Computed values

orthorhombic AlCuPt (Imm2, No. 44)
functional: DFT-PBEsol
calculated band gap: 0.00 eV

fluorite-type Ga2Au, +2.4% strain along [001], no Poisson relaxation
functional: DFT-PBEsol
mean distance to the nearest neighbour: 2.656 Å
shortest distance from Ga to its first shell of neighbours: 2.656 Å
longest distance from Ga to its first shell of neighbours: 2.656 Å

tetragonal Al3P2Sb (I-4m2, No. 119), (001)-plane biaxial strain: -0.8%
functional: DFT-PBEsol
energy relative to the unstrained cell: 1.030 meV/atom
mean in-plane stress, positive in tension: -0.875 GPa

NaCl-type ScS, at p = 5 GPa
functional: PET-OMAD-S (machine-learned potential)
shear modulus (Hill average): 64.82 GPa
Young's modulus (Hill average): 166.0 GPa
elastic constant C11: 323.2 GPa
elastic constant C12: 27.28 GPa
elastic constant C44: 34.50 GPa
Poisson's ratio (Hill average): 0.280

CsCl-type CuSc
functional: DFT-PBEsol
density of states within about 0.2 eV of the Fermi level: 0.669 states/eV per atom
mean Fermi velocity: 4.966 10⁵ m/s
shear modulus (Hill average): 43.64 GPa
Young's modulus (Hill average): 114.0 GPa
elastic constant C11: 142.5 GPa
elastic constant C12: 76.14 GPa

B1 SrO
functional: GW (G₀W₀@PBEsol)
calculated smallest direct gap: 5.131 eV
measured: smallest direct gap 5.79 eV (NaCl type, single crystal, 2 K, direct gap at X point)

tetragonal ZrHfN2 (P4/mmm, No. 123)
functional: PET-OMAD-S (machine-learned potential)
bulk modulus: 255 GPa

tetragonal BiSr2 (I4/mmm, No. 139)
functional: DFT-PBEsol
density: 5.604 g/cm³
mean distance to the nearest neighbour: 3.401 Å
lattice constant a: 5.045 Å
lattice constant c: 17.89 Å
mean distance from the Sr site to its first shell of neighbours: 3.744 Å
measured: density 5.75 g/cm³ (La2Sb type, X-ray diffraction), a = 5.01, c = 17.68 Å (diffraction)

diamond (C), +1.6% strain applied along the [001] axis
functional: DFT-r2SCAN
energy relative to the unstrained cell: 4.545 meV/atom
uniaxial stress, positive in tension: 17.18 GPa

B32 ZnLi
functional: optB86b-vdW
elastic constant C44: 47.60 GPa
Poisson's ratio (Hill average): 0.246
longitudinal speed of sound in a polycrystal: 4.379 km/s
transverse speed of sound in a polycrystal: 2.541 km/s
elastic Debye temperature: 345.2 K

cubic GaRh3Y (Pm-3m, No. 221)
functional: DFT-PBEsol
lowest optical phonon at the zone centre (negative if imaginary): -120.5 cm⁻¹

MoPt (Pmma)
functional: DFT-r2SCAN
volume: 15.1 Å³/atom

cubic Ba4S3O (Pm-3m, No. 221)
functional: DFT (LDA)
calculated band gap: 1.41 eV

β-AlCo
functional: DFT-PBEsol
elastic constant C44: 155.0 GPa
Poisson's ratio (Hill average): 0.246
longitudinal speed of sound in a polycrystal: 7.479 km/s
transverse speed of sound in a polycrystal: 4.342 km/s
elastic Debye temperature: 640.8 K
measured: Debye temperature 630 K (calorimetric, adiabatic low-temperature calorimetry)

B2 AgSc (Pm-3m, No. 221), +3% strain applied along the [001] axis
functional: DFT-r2SCAN
resistivity times mean free path, ρλ (in the basal plane): 10.55 10⁻¹⁶ Ω m²
resistivity times mean free path, ρλ (along c): 9.204 10⁻¹⁶ Ω m²
energy relative to the unstrained cell: 3.050 meV/atom
uniaxial stress, positive in tension: 1.624 GPa

MgZnO2 (R3m)
functional: DFT (LDA)
volume: 11.6 Å³/atom

wurtzite ZnO (P63mc)
functional: DFT-PBEsol
volume: 11.8 Å³/atom
measured: volume 11.90 Å³/atom (293 K, diffraction)

tetragonal ZrVCSi (P4/mmm, No. 123)
functional: DFT-PBEsol
lowest optical phonon at the zone centre (negative if imaginary): -209.1 cm⁻¹

trigonal Al3Cu2 (P-3m1, No. 164)
functional: DFT-PBEsol
resistivity times mean free path, ρλ (along c): 14.39 10⁻¹⁶ Ω m²

tetragonal Rh2CaGe2 (I4/mmm, No. 139)
functional: DFT-r2SCAN
density of states within about 0.2 eV of the Fermi level: 0.287 states/eV per atom

akimotoite (MgSiO3) (R-3, No. 148), at p = 3 GPa
functional: GLLB-SC
mean electron mass: 0.45 m_e

tetragonal Al5VTaTi (P4/mmm, No. 123)
functional: DFT-PBEsol
bulk modulus: 131 GPa

B3 AlP, (110)-plane biaxial strain: +1.6%
functional: DFT-PBEsol
energy relative to the unstrained cell: 5.556 meV/atom
mean in-plane stress, positive in tension: 2.739 GPa

w-BN, at p = 9 GPa
functional: PW91
calculated smallest direct gap: 8.366 eV
measured: BN (hexagonal layered, P63/mmc): smallest direct gap 6.36 eV (film, 300 K, photocurrent excitation spectroscopy)